According to DFT-PBEsol, Ga2AlPAs2 in I-4m2 has a lowest q = 0 optical phonon frequency ν_opt (minus sign if imaginary) of 77.73 1/cm.

At the DFT-PBE level, Mn3Pd in Pm-3m (remark: not the ground state) shows a mean density of states in a window of roughly ±0.2 eV centred on E_F of 1.246 states/eV per atom, an average Fermi velocity of 3.166 10⁵ m/s, an electron spin polarization in an energy window around E_F of 17.19 % and a largest atomic spin magnetic moment of 0.500 Bohr magnetons.

According to DFT-PBEsol, tetragonal yttrium orthoniobate in P4̄m2, No. 115 (at 3 GPa) has a lattice constant a of 3.542 Å, a unit-cell parameter c of 5.306 Å, a calculated density of 6.134 g/cm³, a ⟨d_NN⟩ of 2.086 Å, a min. O–1NN distance of 2.013 Å and a maximum distance from O to its first-shell neighbors of 2.546 Å. Experimentally, YNbO4 (C2/c) at ambient pressure has a density of 5.52 g/cm³.

According to r²SCAN+rVV10, tetragonal AlFeLa₂O₆ in P4/mmm, No. 123 has a mean density of states in a window of roughly ±0.2 eV centred on E_F of 0.236 states/eV per atom and an electron spin polarization in an energy window around E_F of -53.75 %.

At the DFT-PBEsol level, orthorhombic AlGa₃As₄ in Pmm2, No. 25 (+2% isotropic strain within the (100) plane) shows a V/N of 23.4 Å³ per atom.

According to DFT-PBE, orthorhombic SnRb₂O₂ in P2₁2₁2₁, No. 19 (-0.5% isotropic strain within the (001) plane) has a maximum distance from Sn to its first-shell neighbors of 2.116 Å and an out-of-plane strain normal to (001) of 0.162 %.

According to DFT (r2SCAN), monoclinic nickel tungsten oxide (alternating spin-up and spin-down (100) planes) has a largest atomic spin magnetic moment of 1.648 Bohr magnetons and an energy with respect to the ferromagnetically initialized state of -16.39 meV per Ni atom. In experiments on NiWO4 (P2/c), the ordered moment is 2.25 μB (single crystal, for Ni, single-crystal neutron diffraction).

According to DFT-PBEsol, cubic LaAgCs₂Cl₆ in Fm3̄m, No. 225 has a formation energy per atom of -1.90 eV per atom.

According to WC, hexagonal trisodium antimonide (-1.5% isotropic strain within the (0001) plane) has a conduction-band effective mass of 0.07 mₑ.

At the DFT-PBE level, beta-trisilicon tetranitride in P6₃/m, No. 176 (+6.75% shear deformation between [0001] and [112̄0]) shows a ΔE vs. the undeformed cell of 15.04 meV/atom and a shear stress of 6.692 GPa.

According to DFT-PBE, monoclinic tungsten diphosphide (+6.75% shear deformation between [010] and [001]) has a theoretical E_g of 0.00 eV. In experiments on unstrained WP2 (Cmc21), the band gap is 0 eV (a metal, no gap).

At the rev-vdW-DF2 level, trigonal CdPb₂I₆ in P3m1, No. 156 shows a lattice constant a of 4.440 Å, a unit-cell parameter c of 21.09 Å, a calculated density of 5.940 g/cm³ and a ⟨d_NN⟩ of 3.173 Å.

According to DFT-PBEsol, cubic HfSr₂GeO₆ in Fm3̄m, No. 225 has a polycrystalline shear modulus in the Voigt-Reuss-Hill approximation of 109.0 GPa, a Young's modulus (Voigt–Reuss–Hill average) of 273.0 GPa, an elastic tensor component C11 of 334.5 GPa, an elastic tensor component C12 of 107.5 GPa and an elastic tensor component C44 of 106.2 GPa.

At the DFT (r2SCAN) level, wurtzite aluminium nitride in P6₃mc, No. 186 (+3% isotropic strain within the (0001) plane) shows a lattice constant a of 3.200 Å, a unit-cell parameter c of 4.889 Å, a calculated density of 3.140 g/cm³, a ⟨d_NN⟩ of 1.906 Å, a min. N–1NN distance of 1.906 Å and a maximum distance from N to its first-shell neighbors of 1.924 Å. Experimentally, unstrained AlN (P63mc) has a = 3.112, c = 4.982 Å (300 K). Experimentally, unstrained AlN (point group 6mm, P63mc) has a density of 3.26 g/cm³.

At the SevenNet-l3i5 (machine-learned potential) level, trigonal Zn₂SeTe in P3m1, No. 156 (+1% [0001] uniaxial strain) shows a ΔE vs. the undeformed cell of 0.671 meV/atom and a uniaxial stress σ (positive in tension) of 0.802 GPa.

According to PET-OMAD-S (machine-learned potential), hexagonal YLa in P6̄m2, No. 187 (+3.6% biaxial strain in (0001), no Poisson relaxation) has a ΔE vs. the undeformed cell of 17.50 meV/atom and an average of the two in-plane principal stresses (tension taken as positive) of 2.272 GPa.

At the MS2 level, a 2D form of zinc aluminum sulfide (remark: doubtful) shows a work function φ of 6.79 eV.

According to PET-OMat-S (machine-learned potential), CsCl-type GdCd in Pm-3m has a V/N of 27.2 Å³ per atom.

According to DFT (LDA), a 2D form of CdSnO₂ (remark: doubtful) has an EA of 3.22 eV.

At the DFT (LDA) level, trigonal VSSe in P3m1, No. 156 (remark: doubtful) shows a formation energy per atom of -0.89 eV per atom.

According to DFT (r2SCAN), orthorhombic CoRhRuTa in Pmmm, No. 47 has a mean density of states in a window of roughly ±0.2 eV centred on E_F of 0.822 states/eV per atom and an average Fermi velocity of 4.044 10⁵ m/s.

According to DFT-PBEsol, pre-perovskite lead titanium oxide in I4/m, No. 87 (+2.25% biaxial strain in (001), no Poisson relaxation) has a ΔE vs. the undeformed cell of 3.957 meV/atom and an average of the two in-plane principal stresses (tension taken as positive) of 2.219 GPa.

According to DFT (r2SCAN), orthorhombic Al₅Cu in Pmmn, No. 59 (at 1.5 GPa) has a V/N of 14.9 Å³ per atom.

According to LAK, cubic lanthanum aluminum oxide in Pm3̄m, No. 221 has a conduction-band effective mass of 0.55 mₑ.

According to GLLB-SC, hexagonal MoSeTe in P6̄m2, No. 187 has a hole effective mass (harmonic mean over directions) of 0.895 mₑ.

At the DFT-PBEsol level, monoclinic Si₂GeO₆ in C2, No. 5 shows a V/N of 13.1 Å³ per atom.

At the DFT-PBE level, trigonal Sr₂H₃I in P3̄m1, No. 164 (-2% [11̄00] uniaxial strain) shows an average lateral strain of 0.561 %.

According to DFT-PBEsol, monoclinic Ga₅InN₆ in Cm, No. 8 (+1% biaxial strain in (001), no Poisson relaxation) has a theoretical smallest direct gap of 1.146 eV.

At the MACE-MPA-0 (machine-learned potential) level, ZrGeSiN4 in Pm shows a formation energy per atom of -0.75 eV per atom.

At the WC level, PtPdNi2 in C2/m shows a magnetization M of 0.52 μB per atom.

According to MACE-MPA-0 (machine-learned potential), GeTa2C2Sn in P3m1 (-0.5% biaxial strain in the (0001) plane) has a V/N of 16.7 Å³ per atom.

According to PBE+D4, rhombohedral AlGa₂InAs₄ in R3m, No. 160 (-3% [0001] uniaxial strain) has a theoretical smallest direct gap of 0.337 eV.